Calculated properties

| formula | space group | system | method | remark | result | experiment |
|---|---|---|---|---|---|---|
| ordered Sr0.5Ba0.5HfO3 | P4/mmm, No. 123 | - | DFT (PBEsol) | - | formation enthalpy -3.47 eV atom⁻¹ | - |
| InBN2 | P3m1, No. 156 | - | AM05 | - | conduction-band effective mass 0.17 m₀ | - |
| indium(I) bromide (InBr) | Cmcm, No. 63 | +2% uniaxial strain parallel to [100] | DFT-LDA | - | softest optical mode frequency at q = 0 (negative if unstable) 22.55 cm⁻¹ | - |
| L10 TiGa | - | - | DFT (PBEsol) | - | softest optical mode frequency at q = 0 (negative if unstable) 199.9 cm⁻¹ | - |
| PbSiCl6 | C2, No. 5 | +2.4% uniaxial strain parallel to [100] | DFT (PBEsol) | - | calculated Eg 3.41 eV | - |
| W2NbMoGe2Si6 | Pm, No. 6 | +1% isotropic strain within the (001) plane | DFT (PBE) | - | electronic DOS in a window of about ±0.4 eV centered on the Fermi energy 0.236 states/eV per atom | - |
| ordered Ge0.5Si2.5N4 | Pm, No. 6 | +0.75% isotropic strain within the (001) plane | HSE06@PBE | - | calculated direct band gap 5.703 eV | - |
| CsAg2I3 | Cmcm, No. 63 | - | SevenNet-0 (machine-learned potential) | - | average volume per atom 44.0 Å³/atom | CsAg2I3 (Pnma): volume = 39.52 Å³/atom (diffraction) |
| ordered Al0.5Ga0.5N | P3m1, No. 156 | -0.5% uniaxial strain parallel to [1-100] | optB86b-vdW | - | conduction-band effective mass 0.24 m₀ | - |
| GaB5N4P2 | Amm2 | - | GFN1-xTB (tight binding) | - | average volume per atom 12.8 Å³/atom | - |
| Cs2AuInBr6 | Fm-3m, No. 225 | under 1.5 GPa | SevenNet-l3i5 (machine-learned potential) | - | average volume per atom 33.3 Å³/atom | - |
| ordered MoSe0.75Te1.25 | Pm, No. 6 | (001) plane strained biaxially by +2%, remaining dimensions unchanged | PBE+D3(BJ) | - | calculated Eg 0.00 eV | - |
| cubic cesium antimonide | - | under 0.5 GPa | PET-OMAD-S (machine-learned potential) | - | average volume per atom 44.2 Å³/atom | - |
| Al2PAs | P3m1 | +3% biaxial strain in the (0001) plane | MACE-MPA-0 (machine-learned potential) | - | average volume per atom 23.0 Å³/atom | - |
| MgCl2 | Ibam | - | DFT-LDA | doubtful | direction-averaged hole mass mh (harmonic mean) 1.165 m₀ | - |
| HfTa2Mo3C6 | Pm, No. 6 | - | DFT (PBEsol) | - | average volume per atom 10.8 Å³/atom | - |
| orthorhombic perovskite magnesium metagermanate | - | +1.5% uniaxial strain parallel to [001] | rigid-ion Morse (force field) | - | average volume per atom 9.5 Å³/atom | unstrained MgGeO3 (C2/c): volume = 10.88 Å³/atom (293 K, diffraction) |
| RuPdGe2 | Pmn2_1, No. 31 | +0.75% isotropic strain within the (100) plane | r2SCAN meta-GGA | - | energy relative to the unstrained structure 1.584 meV atom⁻¹; average in-plane stress (tensile positive) 2.329 GPa | - |
| TiSi2O6 | C222, No. 21 | lattice parameters set to GeSi2O6 values | SCAN | - | calculated direct band gap 5.185 eV | - |
| WMoS4 | P-6m2 | +3% biaxial strain in the (0001) plane, other dimensions held | GW (G0W0@PBE) | - | calculated Eg 0.95 eV | unstrained WMoS4 (alloy, P63/mmc): band gap = 1.4 eV (photoluminescence at ambient conditions) |
| LuCuCr3O8 | P3m1, No. 156 | - | PBE+U | - | magnetic moment per atom 0.46 μ_B/atom | - |
| 8H-silicon carbide | - | -1% isotropic strain within the (0001) plane | MEAM (force field) | - | average volume per atom 10.2 Å³/atom | unstrained SiC (8-layer polytype, P63mc): volume = 10.34 Å³/atom (diffraction) |
| PbPdCo2O4 | P2/m, No. 10 | - | DFT (PBE) | doubtful | electronic DOS in a window of about ±0.2 eV centered on the Fermi energy 0.362 states/eV per atom | - |
| Al3InAs4 | P-43m | -1% uniaxial strain along [110] | HSE06@PBE | - | calculated direct band gap 1.868 eV | - |